Calculated properties

We ran DFT-PBEsol on B substituting for C (site 2 of 5) in 15R-SiC (R3m) (1 in 20) and found that its calculated largest eigenvalue gap in the neighborhood of the Fermi level is 1.168 eV and its calculated ε(lowest unoccupied) − ε(highest occupied) is 0.000 eV. In experiments on undoped SiC (15R, R3m), the band gap is 3.0 eV (indirect).
We ran DFT-PBE on Te substituting for As (12-fold site) in K5Sr2As3 (Fmmm) (1 in 9) and found that its calculated largest eigenvalue gap in the neighborhood of the Fermi level is 0.296 eV and its calculated ε(lowest unoccupied) − ε(highest occupied) is 0.000 eV.
When Sn at the Ga position (SnGa) (next to 4 P) in Al$_{3}$Ga$_{2}$NP$_{4}$ (No. 8) (1 out of 6) is calculated with DFT (LDA), the calculated largest eigenvalue gap in the neighborhood of the Fermi level is 1.010 eV and the calculated ε(lowest unoccupied) − ε(highest occupied) is 0.000 eV.
We ran DFT-PBEsol on MgZn5Se3Te3 (P3m1) and found that its calculated largest eigenvalue gap in the neighborhood of the Fermi level is 0.597 eV and its calculated ε(lowest unoccupied) − ε(highest occupied) is 0.597 eV.
When Mo2Se3Te (P-3m1) is calculated with HSE06@PBE, the calculated largest eigenvalue gap in the neighborhood of the Fermi level is 0.883 eV and the calculated ε(lowest unoccupied) − ε(highest occupied) is 0.883 eV. As measured, Mo2Se3Te (alloy, P63/mmc) has an optical gap of 1.42 eV (1 layer, photoluminescence peak).
When Si at the N position (SiN) in Ca$_{2}$NCl (calcium nitride chloride) (No. 166) (1 out of 7) is calculated with DFT-r2SCAN, the calculated largest eigenvalue gap in the neighborhood of the Fermi level is 0.981 eV and the calculated ε(lowest unoccupied) − ε(highest occupied) is 0.471 eV.
When ordered Cd$_{0.2}$Mg$_{0.8}$S (No. 8) is calculated with HSE06@PBE, the calculated largest eigenvalue gap in the neighborhood of the Fermi level is 3.284 eV and the calculated ε(lowest unoccupied) − ε(highest occupied) is 3.284 eV.
When a neutral Al vacancy in AlGa2P3 (I-4m2) (30-atom cell) is calculated with DFT-r2SCAN (remark: doubtful: the moment doesn't fit the electron count, so bands are partly filled on this k-mesh), the calculated largest eigenvalue gap in the neighborhood of the Fermi level is 1.451 eV and the calculated ε(lowest unoccupied) − ε(highest occupied) is 0.000 eV.
When Ti at the In position (TiIn) in ordered Sc$_{0.5}$In$_{0.5}$N (No. 156) (25% Ti doping) is calculated with DFT-PBE, the calculated largest eigenvalue gap in the neighborhood of the Fermi level is 1.120 eV and the calculated ε(lowest unoccupied) − ε(highest occupied) is 0.000 eV.
When an atomically thin sheet of WS$_{2}$ (tungsten disulfide) is calculated with DFT-HSE06, the calculated largest eigenvalue gap in the neighborhood of the Fermi level is 2.559 eV and the calculated ε(lowest unoccupied) − ε(highest occupied) is 2.559 eV.
We ran PBE0 on a neutral Sb vacancy (site 2 of 2) in Al3As2Sb (P3m1) (36-atom cell) and found that its calculated largest eigenvalue gap in the neighborhood of the Fermi level is 0.805 eV, its calculated ε(lowest unoccupied) − ε(highest occupied) is 0.226 eV and its maximum local spin moment is 0.064 Bohr magnetons.
We ran r2SCAN+rVV10 on a neutral Si vacancy defect (VSi) (site 1 of 4) in ordered Sn$_{0.2}$Si$_{0.8}$C (No. 160) (30-atom supercell) (remark: doubtful: the moment doesn't fit the electron count, so bands are partly filled on this k-mesh) and found that its calculated largest eigenvalue gap in the neighborhood of the Fermi level is 0.293 eV and its calculated ε(lowest unoccupied) − ε(highest occupied) is 0.000 eV.
We ran DFT-HSE06 on Al$_{5}$InN$_{6}$ (No. 157) and found that its calculated largest eigenvalue gap in the neighborhood of the Fermi level is 4.389 eV and its calculated ε(lowest unoccupied) − ε(highest occupied) is 4.389 eV.
When In substituting for Zn in ZnZrO3 (R3c) (1 in 8) is calculated with DFT (LDA), the calculated largest eigenvalue gap in the neighborhood of the Fermi level is 3.014 eV and the calculated ε(lowest unoccupied) − ε(highest occupied) is 0.000 eV.
We ran HSE06@PBE on willemite-II silicon nitride (No. 220) and found that its calculated largest eigenvalue gap in the neighborhood of the Fermi level is 5.556 eV and its calculated ε(lowest unoccupied) − ε(highest occupied) is 5.556 eV. As measured, Si3N4 (amorphous) has a band gap of 5.0 eV (approximate value).
We ran DFT (LDA) on a neutral Sn vacancy defect (VSn) (site 2 of 2) in SnO$_{2}$ (tin dioxide) (No. 65) (biaxial ε$_{∥}$ = -2.4% on (110), 24 atoms/cell) and found that its calculated largest eigenvalue gap in the neighborhood of the Fermi level is 1.224 eV and its calculated ε(lowest unoccupied) − ε(highest occupied) is 0.000 eV. Experiment gives undoped SnO2 (rutile, P42/mnm) a band gap of 3.5 eV.
We ran HSE06@PBE on Mo$_{3}$WS$_{4}$Se$_{4}$ (No. 156) and found that its calculated largest eigenvalue gap in the neighborhood of the Fermi level is 0.985 eV and its calculated ε(lowest unoccupied) − ε(highest occupied) is 0.985 eV.
We ran DFT-r2SCAN on PbSO3 (P21/m) and found that its calculated largest eigenvalue gap in the neighborhood of the Fermi level is 3.815 eV and its calculated ε(lowest unoccupied) − ε(highest occupied) is 3.815 eV.
When a neutral P vacancy defect (VP) (site 1 of 2) in orthorhombic cadmium diphosphide (24-atom supercell) is calculated with DFT-HSE06, the calculated largest eigenvalue gap in the neighborhood of the Fermi level is 0.662 eV, the calculated ε(lowest unoccupied) − ε(highest occupied) is 0.566 eV, the total spin moment per cell is 1 Bohr magnetons and the maximum local spin moment is 0.223 Bohr magnetons. When undoped CdP2 (phase not stated) is measured, the band gap is 2.02 eV.
We ran DFT-HSE06 on a neutral Se vacancy defect (VSe) in SiSe$_{2}$ (silicon diselenide) (No. 72) (36-atom supercell) and found that its calculated largest eigenvalue gap in the neighborhood of the Fermi level is 2.391 eV and its calculated ε(lowest unoccupied) − ε(highest occupied) is 2.391 eV. Measurements on undoped SiSe2 (phase not stated) find a band gap of 2.4 eV.
When S at the F position (SF) in GaF$_{3}$ (gallium fluoride) (No. 167) (16.7% S doping) is calculated with HSE06@PBE (remark: doubtful), the calculated largest eigenvalue gap in the neighborhood of the Fermi level is 2.208 eV. As measured, undoped GaF3 (R-3c) has a band gap of 9.8 eV.
When a neutral Cl vacancy defect (VCl) (site 1 of 3) in Cs$_{6}$Cl$_{5}$Br (No. 65) (24-atom supercell) is calculated with PBE0, the calculated largest eigenvalue gap in the neighborhood of the Fermi level is 5.039 eV and the calculated ε(lowest unoccupied) − ε(highest occupied) is 0.000 eV.
We ran DFT-HSE06 on AlCuSiSe$_{4}$ (No. 82) and found that its calculated largest eigenvalue gap in the neighborhood of the Fermi level is 2.879 eV and its calculated ε(lowest unoccupied) − ε(highest occupied) is 2.879 eV.
When P substituting for O (site 5 of 5) in monoclinic Y2O3 (C2/m) (1 in 18) is calculated with HSEsol, the calculated largest eigenvalue gap in the neighborhood of the Fermi level is 2.532 eV, the calculated ε(lowest unoccupied) − ε(highest occupied) is 1.246 eV, the total spin moment per cell is 1 Bohr magnetons and the maximum local spin moment is 0.470 Bohr magnetons. Measurements on undoped Y2O3 (cubic, Ia-3) find a band gap of 5.6 eV.